Simulation summary

With r2SCAN, we obtain for YB2C2 in P4/mbm, No. 127 an elastic shear modulus of 131 GPa and a Young's modulus E of 318 GPa. Experimentally, it has a shear modulus of 87 GPa (polycrystal) and a Young's modulus of 207 GPa (polycrystal).
With the study of doping limits (r2SCAN, against HSE06's band edges), we obtain for Li2Ga2SiTe2S4 in I-42d, No. 122 a p-type doping limit above the VBM of 0.95 eV, a CBM energy minus n-type Fermi-level pinning energy of 1.55 eV and a minimum of the electron and hole doping limits of 0.95 eV.
Calculations on BaCa(O2)2 in C2/m, No. 12 with r2SCAN yield a compression modulus of 77 GPa.
With r2SCAN+rVV10, we obtain for Cs2PbSnBr2Cl4 in P2_1/m, No. 11 a crystallographic density D_x of 4.41 g/cc and a cohesive energy (E_coh) of 3.28 eV atom⁻¹.
With r2SCAN, we obtain for Sr7Y5Os4O24 in P1 a formation energy per atom of -2.8 eV atom⁻¹.
With HSE06, as a correction to r2SCAN+rVV10, we obtain for the (100) surface of Mg3Mn2(CN2)5 in C2/m (against: CdTe) a HSE06 depth of the valence band maximum below the vacuum level of 5.35 eV and an electron affinity χ calculated with HSE06 of 1.56 eV.
Calculations on Ag8Ru8O27 in P-4m2, No. 115 with r2SCAN yield a max. atomic moment of 1.13 μB, a saturation magnetisation μ_0M_s of 0.00 T, an unsigned degree of spin polarisation at E_F of 0.00 % and an energy by which FM order is favored over the best competing order of -23 meV per magnetic atom.
Calculations on Pt4Bi3Sb5 in P-1, No. 2 with r2SCAN yield an elastic shear modulus of 53 GPa and a Young's modulus E of 136 GPa.
Calculations on the (0001) facet of LaOI in R-3m, No. 166 with r2SCAN yield a surface formation energy of 0.0 J m⁻².
Calculations on Ti13S24 in P-1, No. 2 with r2SCAN yield a volume per atom of 19 Å^3/atom.
With r2SCAN, we obtain for Fe4GeAs3Te4 in P1, No. 1 a compression modulus of 109 GPa.
Calculations on Rh2Pd2Be3 in I4mm, No. 107 with LDA yield a crystallographic density D_x of 9.71 g/cc and a DOS(E_F) of 0.43 per eV per atom.
Calculations on ZnGe4(AsO4)6 in R-3, No. 148 with G₀W₀@r2SCAN yield a one-shot GW band gap of 5.73 eV.
With r2SCAN, we obtain for PtHg2 in P4/mmm, No. 123 a volume per atom of 22 Å^3/atom. In the lab, it shows a volume of 21.33 Å³/atom (diffraction).
With r2SCAN+rVV10, we obtain for GdBi11Ge12Te36 in P3, No. 143 a volume per atom of 34 Å^3/atom.
With PBEsol, we obtain for sperrylite (PtAs2) a formation energy per atom of -0.6 eV atom⁻¹. When it is measured, the formation enthalpy is -175.7 kJ/mol (powder, 298 K, torsion effusion decomposition pressures).
Calculations on Na6O(SO4)2 in Fm-3m, No. 225 with r2SCAN yield a crystallographic density D_x of 2.57 g/cc, an energy relative to competing phases of -13 meV/atom and a cohesive energy (E_coh) of 4.11 eV atom⁻¹.
With PBEsol, we obtain for HfZr4Ge3 in I4/mcm, No. 140 a formation energy per atom of -0.8 eV atom⁻¹.
Calculations on Li2SrSiO4 in Ama2, No. 40 with HSE06 yield a calculated smallest direct gap of 6.44 eV.
Calculations on Cu2BeGeS4 in I-42m, No. 121 with r2SCAN+rVV10 yield an elastic shear modulus of 44 GPa and a Young's modulus E of 113 GPa.
Calculations on Tl2TiO5 in Pnma (gap: HSE06, wavelength: 589, thickness: 500) with r2SCAN with independent particles and HSE06's gap yield a variation of the optical absorption onset with polarisation of 0.52 eV, a linear absorption coefficient at a wavelength of 589 nm of 0.08 per μm, a photovoltaic efficiency limit for an absorber thickness of 500 nm of 13.3 % and a high-frequency dielectric constant ε_∞ in the independent-particle approximation of 5.67.
With r2SCAN, we obtain for Ir4Al5 in I4/mmm, No. 139 a volume per atom of 14 Å^3/atom.
Calculations on TaWCoPb in P4/nmm, No. 129 with r2SCAN yield a formation energy per atom of 0.0 eV atom⁻¹.
With r2SCAN, we obtain for the (0001) facet of Zr8Si2C7 in P-3m1, No. 164 a work function Φ of 5.0 eV.
With HSE06, we obtain for KAu in P213 a calculated electronic band gap of 1.8 eV.
With r2SCAN, we obtain for TcAl in P4/mmm a formation energy per atom of -0.3 eV atom⁻¹.
Calculations on RbAlTh2Ti2O10 in P2_1/c, No. 14 with r2SCAN yield a formation energy per atom of -3.5 eV atom⁻¹.
Calculations on Zr8Rh4PdCu3Sn8 in P-4, No. 81 with r2SCAN yield a compression modulus of 127 GPa.
With band alignment in G0W0 (on r2SCAN's bands), we obtain for the (001) facet of R-Nb2O5 an IP (G0W0) of 9.50 eV and a depth of the G0W0 conduction band minimum below the vacuum level at the most stable surface of 5.57 eV. As measured, Nb2O5 (phase not stated) has an ionisation energy of 7.79 eV and an electron affinity of 4.33 eV.
With r2SCAN, we obtain for GaAl5O9 in Cc, No. 9 a formation energy per atom of -3.1 eV atom⁻¹.
Calculations on CdAl2SiAs4 in I-42m, No. 121 with G0W0 with spin-orbit coupling yield a calculated electronic band gap of 2.3 eV.
Calculations on Li2Mg30Zn8O39 in Cmmm with r2SCAN, under hydrostatic pressure yield a bulk modulus under hydrostatic pressure of 161 GPa.